Q: What does PBEsol give for YO2 (Amm2)?
A: The volume is 12 Å³ per atom.
When YO2 (P21/c) is measured, the volume is 17.16 Å³/atom (diffraction).

Q: What does r2SCAN give for Al2GaInP4 (Cm) ((001) biaxial strain, ε = -1.5%)?
A: The theoretical smallest direct gap is 2.045 eV.

Q: What does HSE06 give for SnAuLa (P6_3mc)?
A: The formation energy is -1.0 eV per atom.

Task: estimate the HLE16 result for NiSrTeO6 (P312).
Answer: theoretical band gap 1.1 eV

Task: estimate the mTASK result for In3Sc2YS6 (C2/m) (lattice parameters set to YSc2In3Se6 values).
Answer: theoretical smallest direct gap 2.332 eV

Task: estimate the LDA result for Bi2SSeTe (P2_1/m) (remark: doubtful: it includes the strain energy of another functional's geometry).
Answer: formation energy -0.3 eV per atom

Q: What does WC give for PbNb2C (P6_3/mmc) (remark: doubtful: it includes the strain energy of another functional's geometry)?
A: The formation energy is -0.4 eV per atom.

Q: What does PBEsol give for BiMn2S (R-3m)?
A: The bulk modulus is 67 GPa.

Task: estimate the MS-PBEl result for Nb3Ti2CN4 (P-6m2).
Answer: density of states within about 0.2 eV of the Fermi level 0.524 states/eV per atom

Task: estimate the PBEsol result for Au3Pt (C2/m).
Answer: lattice constant a 4.925 Å, lattice constant b 2.844 Å, lattice constant c 9.529 Å, density 19.85 g/cm³, mean distance to the nearest neighbour 2.833 Å and mean distance from Pt to its 12 nearest neighbours 2.838 Å

Task: estimate the PBEsol result for ZrLaPO6 (P312).
Answer: hole mass (harmonic mean over directions) 1.153 m_e, shear modulus (Hill average) 60.30 GPa, Young's modulus (Hill average) 160.6 GPa, elastic constant C11 294.9 GPa and elastic constant C12 158.5 GPa

Task: estimate the optB86b-vdW result for I8BrCl3 (P1) ((100) biaxial strain, ε = -1.5%).
Answer: theoretical smallest direct gap 1.437 eV